Cd4Se3S in P-43m | SevenNet-0 (machine-learned potential) | Hill-averaged shear modulus GH 13.83 GPa | Young's modulus (Voigt–Reuss–Hill average) 37.74 GPa | energy relative to the composition-weighted average of CdS and CdSe in their F-43m forms 1.961 meV/atom
(0001)-oriented ilmenite CoTiO3 surface, 9.3 Å thick film | PBE (remark: doubtful) | separation of the film's two opposite outermost atomic planes 7.592 Å
(10-10)-oriented Ge surface in P6_3/mmc, 10.3 Å thick film | PBEsol (remark: doubtful: the cells may differ in a second way, such as a distortion that only some of them made, so their differences needn't come from the stated change) | surface energy 0.37 J m⁻² [expt.: Ge (Fd-3m): surface energy 1.06 J/m² ({111} implied)]
As3 Se1 Zr2 in P4mm, chlorine-on-selenium substitution, substituted fraction x = 1/4 | r²SCAN | density of states N(E) averaged over approximately EF ± 0.4 eV 0.247 states/eV per atom
Ti8C2SeS in C222 | PBE | formation enthalpy -0.51 eV/atom
(100)-oriented B2 Mg1 O6 Sr2 surface in C2/m, 11.8 Å thick film | PBEsol | computed band-gap energy 3.46 eV [expt.: bulk B2 Mg1 O6 Sr2 (C2/m): optical gap 7.21 eV (single crystal, UV cut-off edge in transmission)]
(10-11)-oriented Ir1 Pd1 surface in R-3m, 9.4 Å thick film | r2SCAN+SOC | electron work function 5.11 eV
(110)-oriented As2 Fe2 Li1 Zn1 surface in Pmma, 7.7 Å thick film | PBEsol (remark: doubtful) | average distance from each atom to its closest neighbor 2.363 Å | separation of the film's two opposite outermost atomic planes 6.987 Å | closest atom–atom distance 2.208 Å
(100)-oriented Ca1 Ga3 Si1 surface in I4mm, 9.0 Å thick film | PBE | density of states N(E) averaged over approximately EF ± 0.2 eV 0.281 states/eV per atom
MgCu2SnSe4 in C2/m, (100) surface, 12.6 Å film | PBE | surface energy 0.26 J m⁻²
Pd in Fm-3m, (110) surface, 8.2 Å film | PBEsol (remark: doubtful: the average over energy may be far from the value at the Fermi level itself, and can even change the other way) | density of states N(E) averaged over approximately EF ± 0.2 eV 2.328 states/eV per atom
(11-20)-oriented C1 O1 Sc2 surface in P-6m2, 3.8 Å thick film | MACE-MPA-0 (machine-learned potential) | surface energy 1.31 J m⁻²
(010)-oriented Ge3 Si2 Sn1 surface in Imm2, 18.2 Å thick hydrogen-passivated film | PBE0@PBE | computed lowest direct bandgap 1.756 eV
Nb1 S2 Sn1 in P6_3/mmc, neutral niobium monovacancy, 32-atom cell, μi = μi(pure element) | PBEsol (remark: doubtful: it includes the strain energy of another functional's geometry) | formation energy 5.53 eV
(11-20)-oriented Ga4 Li1 Y1 surface in P-6m2, 4.4 Å thick film | r²SCAN (remark: doubtful: it includes the strain energy of another functional's geometry) | surface energy 1.08 J m⁻²
(010)-oriented As1 Ga1 Ni2 surface in Pmc2_1, 5.8 Å thick film | PBE | computed band-gap energy 0.00 eV
Si2CGe in Pmm2, neutral C-on-Si antisite (next to 2 Ge and 2 Si), 32-atom cell | PBE | density of states N(E) averaged over approximately EF ± 0.4 eV 0.108 states/eV per atom
(11-20)-oriented ordered In0.5Al0.5N surface in R3m, 10.0 Å thick film | PBEsol+D3 | computed lowest direct bandgap 1.010 eV [expt.: In0.5Al0.5N (alloy, wurtzite, P63mc): optical gap 2.56 eV (film, sputtered on sapphire, degenerate n-type 10^20-10^21 cm-3, Burstein-Moss shifted)]
(11-20)-oriented N2 Sr1 Zn2 surface in P-3m1, 3.6 Å thick film | r²SCAN | valence band maximum below the vacuum level 3.12 eV
ordered Zr0.5Ti0.5Pt3 in P6_3/mmc, manganese-on-titanium substitution, substituted fraction x = 1/4 | PBEsol | density of states N(E) averaged over approximately EF ± 0.4 eV 0.442 states/eV per atom | spin polarization P close to the Fermi level 9.96 % | total magnetic moment per cell 4.46 μ_B | largest single-site spin moment (m_max) 3.850 μ_B
Au1 Bi1 K2 in Cmcm | PBE | formation enthalpy -0.44 eV/atom
(110)-oriented ordered Hf0.5Zr0.5O2 surface in I4_1/a, 5.3 Å thick film | PBE | valence band maximum below the vacuum level 5.62 eV
InAlMgO4 in R3m | LDA (remark: doubtful) | mh* (harmonic average over directions) 2.496 m₀
As1 Cd1 Ge1 P1 in R3m | SevenNet-l3i5 (machine-learned potential) | compression modulus 46 GPa
(001)-oriented beta-Co surface, 3.5 Å thick film | PBEsol | density of states N(E) averaged over approximately EF ± 0.2 eV 1.252 states/eV per atom | spin polarization P close to the Fermi level -74.37 % | largest single-site spin moment (m_max) 1.750 μ_B
(11-20)-oriented Al1 Zn1 surface in R-3m, 4.3 Å thick film | WC (remark: doubtful: the k-mesh, or the interpolation on it, may be too coarse) | density of states N(E) averaged over approximately EF ± 0.2 eV 0.426 states/eV per atom
ordered PbS0.75Se0.25 in R-3m, neutral selenium monovacancy, supercell of 32 atoms | r²SCAN | largest single-site spin moment (m_max) 0.000 μ_B
InBSbAs in P3m1, neutral Sb-on-As antisite, 36-atom cell, from the pure elements | MACE-MPA-0 (machine-learned potential) | formation energy 0.68 eV
Hg2Zn3S2Te3 in Cm, neutral S vacancy (next to 1 Hg and 3 Zn), 30-atom cell | HSE06 | computed maximum bandgap in the neighbourhood of the Fermi energy 0.812 eV | computed energy of the lowest unoccupied state relative to the highest occupied state 0.812 eV
NiB, (001) film, about 9 Å thick, with P for the outermost B | PBEsol | computed band-gap energy 0.00 eV
Mg3SSe2 in P3m1, (11-20) surface, 4.1 Å film | LDA (remark: doubtful: it includes the strain energy of another functional's geometry) | surface energy 0.51 J m⁻²
ordered InSe0.75S0.25 in C2/m, freestanding sheet, 1-layer | PBEsol+D3 | energy of cleavage 0.39 J m⁻²